Computed values

YZrCu4Si4 (P4/mmm, tetragonal) / r2SCAN / formation energy: -0.56 eV per atom
Co8Si (I4/mmm, tetragonal) / r2SCAN / formation energy: -0.08 eV per atom
monoclinic copper germanium sulfide (Cc, monoclinic) / MACE-MPA-0 (machine-learned potential) / formation energy: -0.33 eV per atom; vs experiment: formation enthalpy = -213.7 kJ/mol (298 K, EMF with Cu4RbCl3I2 solid electrolyte)
In5SnSb2AsTe (P1, triclinic) / BEEF-vdW (remark: doubtful: it includes the strain energy of another functional's geometry) / formation energy: -0.12 eV per atom
TiNb4Mo5 (P4/mmm) / PET-OMAD-S (machine-learned potential) / formation energy: -0.09 eV per atom
barium thioaluminate (Cccm, orthorhombic) / PET-MAD-S 1.6 (machine-learned potential) / formation energy: -1.77 eV per atom
La4Cs4SeS3Te4 (R3m) / PET-OMAD-S (machine-learned potential) / formation energy: -1.57 eV per atom
Hf3CoPt2Ge3 (Amm2) / LDA (remark: doubtful: it includes the strain energy of another functional's geometry) / formation energy: -0.86 eV per atom
Ni3V2O8 (Cmce) / r2SCAN+rVV10 / formation energy: -2.01 eV per atom
YbZnPb (P63mc, hexagonal) / MACE-MPA-0 (machine-learned potential) / formation energy: -0.43 eV per atom
Ta2Ni3Rh (Amm2) / MACE-MPA-0 (machine-learned potential) / formation energy: -0.35 eV per atom
FeCo4Ni (P3m1, trigonal) / PBEsol / formation energy: 0.03 eV per atom
ordered Mg0.25Cd0.75S0.5Se0.5 (R3m, rhombohedral) / HSE06 / formation energy: -0.95 eV per atom
ScCuSnS3 (Cmc21) / r2SCAN+SOC (remark: doubtful: it includes the strain energy of another functional's geometry) / formation energy: -1.15 eV per atom
Mg2AgInSe4 (I-42m) / r2SCAN / formation energy: -1.00 eV per atom
MgHfNi2Bi2 (I-42d, tetragonal) / HSE06 (remark: doubtful: it includes the strain energy of another functional's geometry) / formation energy: -0.45 eV per atom
ordered Cd0.8Hg0.2Se0.2Te0.8 (Cm, monoclinic) / MACE-MPA-0 (machine-learned potential) / formation energy: -0.45 eV per atom
Sc2FeCo3 (P63/mmc, hexagonal) / PBEsol / formation energy: -0.35 eV per atom
TiNb5C2As2 (Amm2) / PBEsol / formation energy: -0.76 eV per atom
BaSrMgIn (F-43m, cubic) / MACE-MPA-0 (machine-learned potential) / formation energy: -0.25 eV per atom
Sr4Al3Ga3 (Amm2) / r2SCAN / formation energy: -0.41 eV per atom
Sr2Rh3AgSb4 (P-4m2, tetragonal) / HSE06 / formation energy: -0.76 eV per atom
RuTlTeO6 (P312, trigonal) / r2SCAN (remark: doubtful: it includes the strain energy of another functional's geometry) / formation energy: -1.05 eV per atom
BaSrRhO3 (C2/m, monoclinic) / PBEsol / formation energy: -2.10 eV per atom
ordered Sn0.4Ge0.2Si0.4 (C2/m, monoclinic) / MACE-MPA-0 (machine-learned potential) / formation energy: 0.10 eV per atom
beta-strontium orthosilicate / r2SCAN+D3(BJ) / formation energy: -3.36 eV per atom; vs experiment: formation enthalpy = -2329 kJ/mol (monoclinic)
Ba3Sr3Ir3AlGa2 (Cm, monoclinic) / PBEsol / formation energy: -0.39 eV per atom
Sr3SiN3 (R-3, rhombohedral) / r2SCAN / formation energy: -1.08 eV per atom
Pd4Ge (Cmmm, orthorhombic) / mBEEF (remark: doubtful: it includes the strain energy of another functional's geometry) / formation energy: -0.42 eV per atom
SrCaAuAl (Amm2) / MS-PBEl (remark: doubtful: it includes the strain energy of another functional's geometry) / formation energy: -0.48 eV per atom
Sr4Cd2BiSb3 (Cm, monoclinic) / MACE-MPA-0 (machine-learned potential) / formation energy: -0.80 eV per atom
KSrBr3 (R-3, rhombohedral) / r2SCAN+D4 (remark: doubtful: it includes the strain energy of another functional's geometry) / formation energy: -2.39 eV per atom